cuprite-type Ag2O in Pn-3m by GW (G0W0@PBE) -> computed lowest direct bandgap 1.016 eV [lab value: band gap 1.2 eV (approximate value)]
Pb2TiSnO6 in P4/mmm, P = 2.5 GPa by MACE-MPA-0 (machine-learned potential) -> atomic volume 13.0 Å³/atom
PbTi2SiO8 in P3m1 by r2SCAN meta-GGA -> computed bandgap 2.07 eV
CoB in Pnma, -1.6% biaxial strain in the (001) plane by PET-MAD-S 1.6 (machine-learned potential) -> E(ε) − E(0) 6.157 meV/atom, mean in-plane normal stress in the tension-positive convention -8.284 GPa
WNiSi in Amm2, P = 6 GPa by DFT (PBEsol) -> density of states within about 0.4 eV of the Fermi energy 0.580 states/eV per atom
Ruddlesden-Popper Sr2MnO4 by DFT (PBEsol) (remark: doubtful) -> hole effective mass (harmonic mean over directions) 1.917 m₀
HfMoN in I-4m2 by DFT (PBEsol) -> density of states within about 0.2 eV of the Fermi energy 0.485 states/eV per atom
ordered NaMnP0.25As0.75 in P4mm, (100) in-plane biaxial strain of +1.6% by DFT (PBEsol) -> atomic volume 19.0 Å³/atom
hexagonal BaVS3 in P63/mmc by PET-OMat-S (machine-learned potential) -> atomic volume 22.4 Å³/atom [lab value: volume 21.97 Å³/atom (diffraction)]
GaAlSb2 in P3m1 by DFT (PBEsol) -> crystallographic density Dx 4.878 g/cm³, ⟨dNN⟩ 2.656 Å, lattice parameter a 4.330 Å, c-axis lattice parameter 7.134 Å, ⟨dNN⟩ (Sb site, 4-fold coordination) 2.659 Å
Nb2Ta3Ru3 in R-3m, P = 12 GPa by BLYP -> atomic volume 16.7 Å³/atom
La4LiGaO8 in C2/m by SevenNet-0+D3(BJ) (machine-learned potential) -> ΔEf -3.12 eV per atom
SnCl2, sheet by HSE03 -> electron affinity (EA) 4.09 eV
VBrCl in Cm, under uniaxial strain of -1% in the [100] direction by optB88-vdW -> highest spin moment of any atom 2.714 Bohr magnetons
W3Ti4MoSi8 in Pm by SevenNet-l3i5 (machine-learned potential) -> Voigt–Reuss–Hill shear modulus 67.18 GPa, Young's modulus (Voigt–Reuss–Hill average) 180.4 GPa, Hill-averaged Poisson ratio 0.342, vL (polycrystal) 6.069 km/s, transverse sound velocity vt of the polycrystalline aggregate 2.971 km/s, θD^el 407.4 K
ordered Ge1.5Si1.5N4 in R-3m by PBE+D3(BJ) -> hole effective mass (harmonic mean over directions) 0.834 m₀
ordered Sn0.5Ge0.5C3 in P-42m by DFT-LDA -> hole effective mass (harmonic mean over directions) 0.422 m₀
MnFe3Pt2Pd2 in Pmmm, under uniaxial strain of -1.2% in the [100] direction by DFT (PBEsol) -> atomic volume 13.5 Å³/atom
ScIn2BN4 in P3m1 by GW (G0W0@PBEsol) -> computed bandgap 1.26 eV
Pb2SnNb3O9 in P-3m1 by MACE-MPA-0 (machine-learned potential) -> atomic volume 13.9 Å³/atom
Zn2AsI in P3m1 by r2SCANh -> computed lowest direct bandgap 1.259 eV
LaBiFe2O6 in R3, ferromagnetically ordered by revTPSS -> density of states within about 0.2 eV of the Fermi energy 0.519 states/eV per atom, spin polarisation near the Fermi level -44.93 %, highest spin moment of any atom 3.615 Bohr magnetons
Zn6Se5Te in P3m1 by DFT (PBE) -> crystallographic density Dx 5.158 g/cm³, ⟨dNN⟩ 2.498 Å, lattice parameter a 4.102 Å, c-axis lattice parameter 20.21 Å, ⟨dNN⟩ (Zn site, 4-fold coordination) 2.518 Å
zirconium disulfide (ZrS2) in P42/nmc by HSE06 hybrid DFT -> computed lowest direct bandgap 1.708 eV